Compound, Symmetry, Method, Result, expt.
orthorhombic Sr2CuF6 (strontium copper fluoride), #64, HSE, computed minimum direct band gap 5.95 eV, -
Ca2Fe3Sb2O12, C2/m, r²SCAN+U, computed minimum direct band gap 0.85 eV, -
rhombohedral Na4Mo3S8 (sodium molybdenum sulfide), #160, DFT-LDA, computed minimum direct band gap 0.31 eV, -
triclinic Hg2B2O5, #2, HSE, computed minimum direct band gap 4.08 eV, -
tetragonal caesium silver bismuth iodide (Cs2AgBiI6), #87, HSE, computed minimum direct band gap 2.62 eV, -
tetragonal copper niobium selenide (Cu3NbSe4), #111, vdW-DF-cx, computed minimum direct band gap 1.11 eV, "Cu3NbSe4 (P-43m): smallest direct gap 2.45 eV (powder, optical absorption)"
rhombohedral ZnCrF6 (zinc chromium fluoride), #148, r²SCAN, computed minimum direct band gap 0.73 eV, -
orthorhombic CsMgFeTe3 (cesium magnesium iron telluride), #63, HSE, computed minimum direct band gap 1.63 eV, -
KNbO3, R3m, HSE, computed minimum direct band gap 4.11 eV, -
CsLiHgSe2, I-4m2, HSE, computed minimum direct band gap 1.77 eV, -
Ti5Se3S7, Cm, HSE, computed minimum direct band gap 0.47 eV, -
trigonal RbLu2ScO5 (rubidium lutetium scandium oxide), #156, HSE, computed minimum direct band gap 4.93 eV, -
orthorhombic Lu2MgSe4 (lutetium magnesium selenide), #74, HSE, computed minimum direct band gap 1.97 eV, -
monoclinic CuVF7 (copper vanadium fluoride), #11, r²SCAN+U, computed minimum direct band gap 0.34 eV, -
triclinic NaCuMn2F8 (sodium copper manganese fluoride), #2, r²SCAN+U, computed minimum direct band gap 1.16 eV, -
Ba2PI2, C2/m, HSE, computed minimum direct band gap 1.55 eV, -
orthorhombic tungsten(V) oxytrichloride (WOCl3), #44, HSE, computed minimum direct band gap 1.39 eV, -
triclinic H3Br3O2, #1, optB86b-vdW, computed minimum direct band gap 2.29 eV, -
tetragonal BaAg2S2 (barium silver sulfide), #139, HSE, computed minimum direct band gap 1.93 eV; ρ_calc 6.07 g/cm³, -
cubic Rb2TlLuBr6 (rubidium thallium lutetium bromide), #225, HSE, computed minimum direct band gap 4.40 eV, -
triclinic NbSiSe4Br4, #2, HSE, computed minimum direct band gap 1.77 eV, -
orthorhombic HeCs2SiF6, #71, r²SCAN0, computed minimum direct band gap 10.26 eV; ρ_calc 3.52 g/cm³; ΔE vs. competing phases 53 meV per atom, -
LiBaPO4, P31c, HSE, computed minimum direct band gap 6.37 eV, -
tetragonal SrYbF4 (strontium ytterbium fluoride), #141, HSE, computed minimum direct band gap 2.14 eV, -
tetragonal Na2PdF4 (sodium palladium fluoride), #139, HSE, computed minimum direct band gap 0.41 eV, -
monoclinic Cs3NiO2(O2)2, #15, r²SCAN+U, computed minimum direct band gap 0.50 eV, -
orthorhombic K2HfCd3As4 (potassium hafnium cadmium arsenide), #21, HSE, computed minimum direct band gap 1.88 eV, -
monoclinic C4Cl6, #5, HSE, computed minimum direct band gap 4.59 eV, -
triclinic Be2HBO3F2, #1, HSE, computed minimum direct band gap 9.02 eV; ρ_calc 2.67 g/cm³; ΔE vs. competing phases 102 meV per atom, -
Sn3S13, P21/m, r²SCAN+rVV10, computed minimum direct band gap 1.08 eV, -
tetragonal AgGaI4 (silver gallium iodide), #82, HSE, computed minimum direct band gap 3.46 eV, -
cubic Cs2LiLuCl6 (cesium lithium lutetium chloride), #225, HSE, computed minimum direct band gap 6.72 eV, -